First-principles data

Experimentally, ScCl3 (R-3) has a volume of 26.11 Å³/atom (293 K, diffraction).
Q: What does SCAN give for ScCl3 in R-3?
A: The volume is 26.6 Å³/atom.

Experimentally, Ti5Ge3 (P63/mcm) has a volume of 16.06 Å³/atom (diffraction).
Task: estimate the DFT (PBEsol) result for Ti5Ge3 in P63/mcm.
Answer: volume 15.7 Å³/atom

As measured, ScAu (Pm-3m) has a formation enthalpy of -152 kJ/mol.
Task: estimate the r2SCAN meta-GGA result for ScAu in Pm-3m.
Answer: energy of formation -0.85 eV/atom

As measured, CdTeO3 (phase not stated) has a band gap of 3.9 eV (direct).
Q: What does LC-ωPBE give for beta-CdTeO3 in Pnma (on the r2SCAN structure)?
A: The theoretical band gap is 8.94 eV.

When BiFeO3 (perovskite) is measured, the saturation moment per atom is 0.01 μB (in a saturating field, 5 K, weak ferromagnetism of canted antiferromagnet, epitaxial film, SQUID magnetometry).
Task: estimate the HSE06+D3 result for R-phase BiFeO3 (remark: in its own antiferromagnetic order).
Answer: net moment 0.00 μB/atom

In experiments on Lu (P63/mmc), the bulk modulus is 47.6 GPa (CRC handbook value).
Task: estimate the r²SCAN+D3 result for Lu in P63/mmc.
Answer: bulk modulus 49 GPa

Task: estimate the optB86b-vdW result for cubic Rb2SnBr6.
Answer: theoretical band gap 0.99 eV

Q: What does HSE06 hybrid DFT give for honeycomb Li2IrO3?
A: The energy of formation is -1.42 eV/atom.

Experimentally, Li2SO4·H2O (P21) has a = 5.448, b = 4.834, c = 8.141 Å (single crystal, 90 K, single-crystal X-ray diffraction, on the paper's own axes).
Q: What does SCAN give for Li2SO4·H2O in P21?
A: The lattice constant a is 5.441 Å, the lattice constant b is 4.797 Å, the lattice constant c is 8.101 Å and the cell angle β is 106.85 degrees.

Q: What does PBEsol with its own U and V give for La4FeSb2S10 in Pbcm (on the HSE06 structure)?
A: The spin moment of Fe is 3.40 μB.

When LiIn (Fd-3m) is measured, the C11 is 55.89 GPa (single crystal, 293 K, ultrasonic) and the C12 is 41.69 GPa (single crystal, 293 K, ultrasonic).
Task: estimate the HSE06+D3 result for NaTl-type LiIn.
Answer: isotropic shear modulus 26.5 GPa, isotropic Young's modulus 67.5 GPa, isotropic Poisson's ratio 0.271, elastic constant C11 62.9 GPa, elastic constant C12 42.3 GPa and elastic constant C13 42.3 GPa

In experiments on Rb2ZrF6 (P-3m1), a = 6.16, c = 4.82 Å (diffraction).
Q: What does RPBE give for Rb2ZrF6 in P-3m1?
A: The lattice constant a is 6.451 Å and the lattice constant c is 5.200 Å.

Q: What does DFT-LDA give for LiN3 in C2/m?
A: The elastic constant C33 is 165 GPa, the elastic constant C44 is 10.2 GPa and the elastic constant C66 is 27.2 GPa.

Task: estimate the rev-vdW-DF2 result for Mn3Sn in P63/mmc (remark: in its own antiferromagnetic order).
Answer: net moment 0.00 μB/atom

When TlSbS2 (P-1) is measured, the electronic permittivity is 10.732 (300 K, refractive index dispersion).
Task: estimate the revPBE+D3 result for triclinic TlSbS2 (remark: D3 may have made this false).
Answer: electronic permittivity 9.35

Task: estimate the vdW-DF2 result for MoI2 in Cmce.
Answer: spin moment of Mo 0.00 μB

As measured, LiFePO4 (Pnma) has a saturation moment per atom of 0.6286 μB (orthorhombic olivine, single crystal, in a saturating field, 5 K, pulsed-field magnetization).
Q: What does RPBE give for olivine LiFePO4 (remark: in its own antiferromagnetic order)?
A: The net moment is 0.00 μB/atom.

In the lab, BiI3 (R-3) shows a volume of 42.23 Å³/atom (diffraction).
Q: What does r²SCAN+rVV10 give for rhombohedral BiI3?
A: The volume is 42.9 Å³/atom.

Experimentally, HgCr2S4 (Fd-3m) has an optical gap of 1.4 eV (spinel, 298 K).
Task: estimate the G₀W₀@HSE06 result for spinel HgCr2S4 (on the r2SCAN structure).
Answer: theoretical band gap 1.44 eV

In experiments on Pd3P2S8 (P-3m1), a = 6.836, c = 7.239 Å (diffraction).
Q: What does r²SCAN+D4 give for Pd3P2S8 in P-3m1?
A: The lattice constant a is 6.924 Å and the lattice constant c is 7.238 Å.

Experiment gives VBO3 (R-3c) a = 4.573, c = 14.32 Å (diffraction).
Task: estimate the optB86b-vdW result for calcite-type VBO3.
Answer: lattice constant a 4.622 Å and lattice constant c 14.464 Å

Experimentally, TiNiSn (F-43m) has a shear modulus of 67.5 GPa (half-Heusler, isotropic polycrystal, printed as c44, RUS), a Young's modulus of 171.6 GPa (half-Heusler, polycrystal, hot-pressed, RUS) and a Poisson's ratio of 0.271 (half-Heusler, polycrystal, hot-pressed).
Q: What does PBE0 give for half-Heusler TiNiSn in F-43m?
A: The isotropic shear modulus is 78.4 GPa, the isotropic Young's modulus is 199 GPa, the isotropic Poisson's ratio is 0.268, the elastic constant C11 is 252 GPa, the elastic constant C12 is 88.9 GPa and the elastic constant C13 is 88.9 GPa.

Task: estimate the OFR2 result for fcc Pt.
Answer: spin moment of Pt 0.00 μB

Q: What does RPBE give for Mn3O4 in I41/amd (remark: the highest of several in any direction)?
A: The LO phonon at Γ is 612 cm⁻¹.

Q: What does DFT-LDA give for matlockite-type BiOI?
A: The highest phonon at Γ with LO-TO splitting is 490 cm⁻¹.

Q: What does vdW-DF3-opt2 give for EuIrGe3 in I4mm?
A: The volume is 19.7 Å³/atom.

Measurements on CaGa2O4 (phase not stated) find a static permittivity of 10.6 (ceramic, microwave frequency, sintered at 1275 C).
Task: estimate the DFT-LDA result for CaGa2O4 in Pna21.
Answer: static permittivity 12.7

Task: estimate the r²SCAN0 result for Heusler Ru2HfSn in Fm-3m.
Answer: theoretical band gap 1.10 eV

Measurements on Sc5Si3 (P63/mcm) find a formation enthalpy of -719.1 kJ/mol (solute-solvent drop calorimetry at 1473 K).
Q: What does HSE06 hybrid DFT give for Sc5Si3 in P63/mcm?
A: The energy of formation is -0.83 eV/atom.

Experiment gives BaCu2GeS4 (P3121) a band gap of 2.49 eV (UV-vis diffuse reflectance).
Task: estimate the r2SCAN meta-GGA result for BaCu2GeS4 in P3121.
Answer: theoretical least direct gap 1.46 eV

Task: estimate the r²SCAN0 result for hexagonal perovskite Ba5Nb4O15 (remark: of the electrons alone, at long wavelengths).
Answer: refractive index 2.04 and birefringence 0.113

When Fe3Al (Fm-3m) is measured, the saturation moment per atom is 1.3 μB.
Task: estimate the HSEsol result for Fe3Al in Fm-3m.
Answer: net moment 2.10 μB/atom